Simulation summary

Formula	Symmetry	Theory	Result	observed
tetragonal Ac-Ir-In compound AcIr₂In₂	P4/nmm, No. 129	r2SCAN+rVV10	bulk modulus 120 GPa	-
Mg2HgCdSe4	I-42m	r2SCAN+rVV10	κ_lat along the a axis at 300 K from the phonon Boltzmann equation in r2SCAN 2.23 W m⁻¹ K⁻¹; r2SCAN lattice thermal conductivity κ_L in the b direction at 300 K from the phonon Boltzmann equation 2.23 W m⁻¹ K⁻¹; lattice thermal conductivity κ_L in the c direction at 300 K from the phonon BTE with the r2SCAN functional 1.25 W m⁻¹ K⁻¹; Λ_50 at 300 K (phonon BTE, r2SCAN) 15.3 nm; directionally averaged lattice thermal conductivity κ_l at 300 K for a monoisotopic composition (Peierls–Boltzmann equation, r2SCAN) 1.94 W m⁻¹ K⁻¹; 4ph scattering rate Γ_4ph normalised by the total rate for heat-carrying modes at 300 K (BTE with r2SCAN force constants) 27.1 %	-
monoclinic sodium iron double tungstate (NaFeW₂O₈)	P2/c, No. 13	r2SCAN+U	theoretical E_gap 2.73 eV	band gap = 2.3 eV (powder, optical)
polar orthorhombic zirconium dioxide	-	DD-r2SCANH with spin-orbit coupling	theoretical E_gap 6.15 eV	ZrO2 (phase not stated): band gap = 5.8 eV